{"compound": "uranium molybdenum carbide UMoC2", "space_group": "Pnma, No. 62", "method": "r2SCAN", "unit-cell edge length a [Å]": 5.627, "b-axis lattice constant [Å]": 3.218, "unit-cell edge length c [Å]": 11.04, "lab value": "a = 5.625, b = 3.249, c = 10.98 Å (on the paper's own axes)"}
{"compound": "CaZnGe", "space_group": "P63/mmc", "system": "Cu substituting for Zn, 1 in 8", "method": "r2SCAN", "unit-cell edge length a [Å]": 4.233, "unit-cell edge length c [Å]": 8.342, "average of the 3 shortest interatomic distances from the doping site [Å]": 2.403, "per-atom volume change ΔV/V0 [%]": -0.205}
{"compound": "barium iridium zinc nitride Ba2IrZnN", "space_group": "P4/mmm, No. 123", "system": "Cu_Zn, Cu doping level: 16.7%", "method": "r2SCAN", "unit-cell edge length a [Å]": 5.786, "unit-cell edge length c [Å]": 3.782, "average of the 14 shortest interatomic distances from the doping site [Å]": 3.669, "per-atom volume change ΔV/V0 [%]": -0.470}
{"compound": "stannite Cu2HgGeS4", "space_group": "I-42m", "system": "Mn substituting for Cu, 1 in 8", "method": "r2SCAN", "unit-cell edge length a [Å]": 5.586, "unit-cell edge length c [Å]": 10.43, "average of the 4 shortest interatomic distances from the doping site [Å]": 2.408, "per-atom volume change ΔV/V0 [%]": 2.245}